Computed values

| Compound | Symmetry | Case | Theory | Remark | Result | measured |
|---|---|---|---|---|---|---|
| AlCr4CuS8 | F-43m | at 4 GPa | GGA-PBEsol | - | lattice constant a 9.710 Å; density 4.026 g/cm³; mean distance to the nearest neighbour 2.263 Å; shortest distance from Al to its first shell of neighbours 2.248 Å; longest distance from Al to its first shell of neighbours 2.248 Å; change in volume -3.542 % | AlCr4CuS8 (F-43m) at ambient pressure: a = 9.941 Å (300 K, synchrotron powder XRD) |
| AsCa2Cl | P3m1 | +3% biaxial strain parallel to (0001) | GGA-PBEsol | - | strain normal to the (0001) plane -2.116 % | - |
| C2Ge4PbSi5 | Cm | +1% biaxial strain parallel to (001) | LDA | - | theoretical band gap 0.00 eV | - |
| YPt4B | P6/mmm | on the lattice of YNi4B | LAK | - | density of states within about 0.4 eV of the Fermi level 0.262 states/eV per atom | - |
| rock salt scandium monoselenide | - | - | WC | without LO-TO splitting | top optical phonon 239 cm⁻¹ | - |
| AlBi2O6Ru | Fm-3m | at 4 GPa | GGA-PBE | - | density of states within about 0.2 eV of the Fermi level 0.433 states/eV per atom; spin polarisation near the Fermi level -16.45 % | - |
| SnPb2SeTe2 | P-3m1 | +2.4% uniaxial strain along [11-20], other dimensions held | GGA-PBEsol | - | energy relative to the unstrained cell 4.509 meV/atom; uniaxial stress, positive in tension 1.924 GPa | - |
| GeO8SiSn2 | P-4m2 | - | revPBE+D3(BJ) | doubtful: it includes the strain energy of another functional's geometry | energy of formation -1.49 eV per atom | - |
| Al2V | I4/mmm | - | GGA-PBEsol | not the ground state | volume 14.5 Å³ per atom | - |
| tungsten(IV) sulfide | - | freestanding sheet, +2% in-plane uniaxial strain perpendicular to the shortest lattice vector, other dimensions fixed | r²SCAN | - | electron affinity 4.21 eV | - |
| rock-salt LiCl | Fm-3m | +1.6% uniaxial strain along [001], other dimensions held | GGA-PBEsol | - | static permittivity 12.4 | unstrained LiCl (NaCl type, Fm-3m): static permittivity = 12 (infrared reflectivity oscillator fit) |
| As2Ga4PSb | I-42m | - | HSE06 | - | theoretical smallest direct gap 1.357 eV | - |
| Cu5F8Fe | R-3m | - | PBE+U | - | net moment 0.00 μB per atom | - |
| Al2As3Ga2P | Cm | - | GGA-PBEsol | - | lattice constant a 13.17 Å; lattice constant b 3.971 Å; lattice constant c 6.880 Å; density 4.210 g/cm³; mean distance to the nearest neighbour 2.411 Å; β of the conventional cell 100.0 ° | - |
| Cu3S2Se | P-6m2 | under uniaxial strain of -1.2% in the [0001] direction | GGA-PBEsol | - | density of states within about 0.4 eV of the Fermi level 0.312 states/eV per atom; energy relative to the unstrained cell 1.562 meV/atom | - |
| MnP-type palladium monogermanide | - | - | TPSS | - | density of states within about 0.2 eV of the Fermi level 0.287 states/eV per atom | - |
| Cd2Mg5O7 | R-3m | - | GGA-PBEsol | - | density 5.231 g/cm³; mean distance to the nearest neighbour 2.150 Å; lattice constant a 3.067 Å; lattice constant c 53.58 Å; mean distance from the Cd site to its 6 nearest neighbours 2.328 Å | - |
| C4PbSi3 | P3m1 | under uniaxial strain of +1.5% in the [11-20] direction | r2SCAN0 | - | theoretical smallest direct gap 2.752 eV | - |
| GaIn2Sb3 | Cc | +0.5% biaxial strain parallel to (010) | GGA-PBE | - | energy relative to the unstrained cell 0.360 meV/atom; mean in-plane stress, positive in tension 0.374 GPa | - |
| hafnium germanate | Cmmm | shear strain of +1.8% between the [001] and [100] directions | BLYP | - | energy relative to the unstrained cell 1.790 meV/atom; shear stress 2.739 GPa | - |
| wurtzite gallium monophosphide | - | - | HSE06 | - | theoretical smallest direct gap 2.023 eV | GaP (wurtzite, P63mc): band gap = 2.13 eV (nanostructure, 4 K) |
| GeI4Sn | - | freestanding sheet, in-plane εxx = εyy = -0.75% | GGA-PBE | - | energy relative to the unstrained cell 0.575 meV/atom; mean in-plane stress, positive in tension -0.191 N/m | - |
| CdCu2O4Sn | C2/m | +2% biaxial strain parallel to (001), zero out-of-plane strain | MACE-MPA-0+D3(BJ) (machine-learned potential) | - | energy relative to the unstrained cell 9.647 meV/atom; mean in-plane stress, positive in tension 5.171 GPa | - |
| AgAl2CuSc4 | P4/mmm | +1% biaxial strain parallel to (001) | LDA | - | volume 18.2 Å³ per atom | - |